First-principles data

Within DFT (r2SCAN), YIr2B2C [I4/mmm] is found to have a crystal density of 11.22 g/cm3, a nearest-neighbor distance averaged over all atoms of 1.930 Å, a unit-cell edge length a of 3.785 Å, a c lattice constant of 10.47 Å and a mean distance d_avg of the 4 nearest atoms from the Ir site of 2.196 Å. Al3Mg3PtSi2 [P-62m] was studied in DFT (r2SCAN), where its average DOS within approximately ±0.2 eV of the Fermi level equals 0.222 states/eV per atom. Within PET-OMat-S (machine-learned potential), BKLi2P2 [I4/mmm] is found to have a lowest optical-branch frequency at the BZ center (negative for an imaginary mode) of 87.01 cm^-1. LiS7Se [Cm] was studied in r2SCAN+D3(BJ), where its average DOS within approximately ±0.2 eV of the Fermi level equals 0.262 states/eV per atom. ZrNbN2 [C2/m] was studied in DFT (PBEsol), where its average DOS within approximately ±0.4 eV of the Fermi level equals 0.426 states/eV per atom. Within MS2, Al2CdO4 [P-42m] is found to have a CBM effective mass of 0.35 m₀. Ga5PSb4 [R3m] was studied in DFT (PBEsol), where its volume per atom equals 26.8 A^3/atom. Within hybrid DFT (HSE06), AgAuCu [I4mm] is found to have a volume per atom of 15.8 A^3/atom. BaPdCuGa [R3m] (+1.5% biaxial strain in the (0001) plane) was studied in rev-vdW-DF2, where its average DOS within approximately ±0.2 eV of the Fermi level equals 0.603 states/eV per atom, its ⟨vF⟩ equals 5.169 10⁵ m/s, its strain energy per atom equals 5.239 meV atom⁻¹ and its average of the two in-plane principal stresses (tension taken as positive) equals 2.073 GPa. Within DFT-LDA, HfZrN2O [I4mm] is found to have a computed min. direct gap of 1.988 eV. Within HSE06+BSE, ordered Mg0.8Zn0.2O [R-3m] ((0001)-plane biaxial strain: -0.8%) is found to have a binding energy Eb of the lowest-energy direct exciton of 0.669 eV and a real part of the complex refractive index at 589 nm with excitonic effects of 1.855. Within DFT (PBEsol), B5N3PAs [Imm2] (+1.5% biaxial strain in the (100) plane) (remark: doubtful: the gap is so narrow that the bands may be crossed or inverted) is found to have a computed energy gap of 0.12 eV. HfNbTiZn [P4mm] was studied in SevenNet-l3i5 (machine-learned potential), where its shear modulus (VRH average) equals 27.68 GPa, its VRH-averaged elastic modulus E equals 77.02 GPa, its elastic constant C11 equals 136.5 GPa, its elastic constant C12 equals 100.5 GPa, its elastic constant C13 equals 111.8 GPa and its elastic constant C33 equals 149.1 GPa. Within WC, InKS [P21/m] is found to have a computed energy gap of 0.88 eV. B2GaNP2 [P3m1] was studied in PET-OMAD-S (machine-learned potential), where its volume per atom equals 11.7 A^3/atom. Within rVV10, Cl3H4NSn [R3] (remark: doubtful: it relaxed to a cell whose proportions differ from the given one's by over 8%) is found to have a computed energy gap of 1.75 eV. Ag2As3CuSr3 [R32] ((10-10)-plane biaxial strain: -3%) was studied in DFT (r2SCAN), where its computed energy gap equals 0.00 eV. Within DFT (PBEsol), CrCuTe4 [P2/m] (lattice fixed to that of CrAuTe4) is found to have a net magnetization of 0.44 Bohr magnetons per atom. Within DFT (PBEsol), AgORb5STe [P4mm] is found to have a lowest optical-branch frequency at the BZ center (negative for an imaginary mode) of 30.98 cm^-1, a mean clamped-ion dielectric constant of 3.378 and an orientationally averaged refractive index in the long-wavelength limit of 1.838. AlLa3Mg3Zn2 [P-62m] was studied in AM05, where its average DOS within approximately ±0.2 eV of the Fermi level equals 0.764 states/eV per atom. Within rev-vdW-DF2, HfS4Sn [P-3m1] ((0001)-plane biaxial strain: +1%) is found to have a volume per atom of 23.0 A^3/atom. In the lab, unstrained Ga2Se2Te (I41md) shows a = 7.261, c = 10.72 Å (diffraction). Within DFT (r2SCAN), Ga2Se2Te [I41md] (+1.5% biaxial strain in the (100) plane) is found to have a c lattice constant of 10.99 Å, a crystal density of 4.723 g/cm3, a nearest-neighbor distance averaged over all atoms of 2.463 Å, a minimum first-shell distance around Te of 2.565 Å, a maximum first-shell Te–neighbour separation r_max of 2.578 Å and a (100) out-of-plane strain of -0.571 %. Ba2O3Sr [Immm] was studied in WC (remark: doubtful: it includes the strain energy of another functional's geometry), where its enthalpy of formation equals -2.62 eV per atom. Within DFT (PBEsol), CGaZr2 [R3m] is found to have an elastic Debye temperature θD of 470.7 K.